DFT results

[DFT-r2SCAN] Zr₃Se₄ in Cmmm, (201) surface plane: work function φ = 3.68 eV
[r2SCAN+U] La7Mo7O30 in P-1 (remark: the magnetic order is undecided): magnetic moment per atom = 0.07 μB per atom
[r2SCAN+rVV10] InSn in P4/mmm, (001) surface plane: specific surface energy = 0.57 J/m²
[DFT-HSE06] La3ScO6 in R-3: atomic volume = 16.4 Å³ per atom
[DFT-r2SCAN] CsZn2Bi2 in I4/mmm: shear modulus μ = 13 GPa, modulus of elasticity in tension = 33 GPa
[DFT-r2SCAN] calcium silicon nitride (CaSiN₂) in I4̄2d, (301) surface plane: specific surface energy = 1.91 J/m²
[Boltzmann equation in PET-MAD, on a structure that the potential relaxed and DFT didn't] AgMgAuO₄ in C2/c, temperature: 300: relative coherence contribution to the lattice thermal conductivity at 300 K (BTE, machine-learned potential) = 10.22 %, Γ_4ph/Γ_total of heat-carrying modes (300 K, BTE, ML potential) = 12.9 %, cutoff MFP giving half of the total lattice thermal conductivity at 300 K by the BTE with a machine-learned force field = 15.3 nm, κ_lat (a axis, 300 K, MLIP-BTE) = 3.31 W m⁻¹ K⁻¹, b-axis lattice thermal conductivity at 300 K (machine-learned interatomic potential, phonon BTE) = 2.72 W m⁻¹ K⁻¹, κ_ph ∥ c (300 K, BTE, ML potential) = 4.62 W m⁻¹ K⁻¹
[Boltzmann equation in r2SCAN] Mg₄ZrN₄ in P1̄: wave-like tunneling fraction of the lattice thermal conductivity at 300 K calculated with r2SCAN = 8.00 %, κ_L anisotropy (max/min) at 300 K from the r²SCAN phonon BTE = 1.36, lattice contribution to the thermal conductivity along the least conducting axis at 300 K, calculated by solving the BTE with the r²SCAN functional = 5.93 W m⁻¹ K⁻¹, average frequency-normalised phonon broadening at 300 K at the r2SCAN level = 2.2 %, BTE-calculated mean phonon thermal conductivity κ_ph at 300 K using the r²SCAN functional = 6.78 W m⁻¹ K⁻¹
[r2SCAN+rVV10, with independent particles] Hg₂Ta₃Se₆ in P3m1, gap: HSE06: thickness needed to block 193 nm light to OD 3 = 52 nm, optical constant n of the film at a wavelength of 193 nm = 1.89, film extinction coefficient at 193 nm = 2.03
[DFT-r2SCAN] type-I clathrate Ba₄Pd₃Si₂₀: crystallographic density D_x = 4.24 g/cm³, E_hull (compound itself excluded from the hull) = 13 meV per atom, atomisation energy per atom = 4.55 eV/atom, N(E_F) = 0.35 per eV per atom
[r2SCAN's bands fitted to HSE06's (with spin-orbit coupling)] HgP₂ in Pna2₁, temperature: 300, bands: hse06, carriers: holes, doping: 19: SOC-included HSE06 gap of the input bands = 1.95 eV
[DFT-r2SCAN] ScSiSe in P4/nmm, spin-orbit: if heavy: r2SCAN square-wire resistivity ρ (w = 8 nm, T = 300 K, any SOC correction included) = 33.7 μΩ·cm
[MPB, on r2SCAN+rVV10 with the gap of HSE06] Ba₂Zn₂TiN₄ in P4₂/mcm: minimum pitch between two waveguides at 1310 nm = 1434 nm
[DFT-HSE06] α-copper gallium oxide: calculated minimum vertical gap between the valence and conduction bands = 3.82 eV; vs experimental value: CuGaO2 (Pna21): band gap 1.47 eV (powder, diffuse reflectance absorption edge)
[G0W0 with spin-orbit coupling] Zn₃BeSe₄ in I4̄2m: calculated bandgap energy = 3.34 eV
[DFT-r2SCAN] Ti₆AuIn in Pm3̄: largest atomic magnetic moment = 0.46 μB, volume magnetization μ_0M = 0.00 T, absolute spin polarisation at the Fermi level = 0.00 %, energy of the lowest non-ferromagnetic order relative to the ferromagnetic state = -10 meV per magnetic atom